Benchmark for Pb2VO(AsO4)2 (P21/c)

Volume
- calculated, r2SCAN+U: 13.37 Å³/atom
- expt.: 13.39 Å³/atom (293 K, diffraction)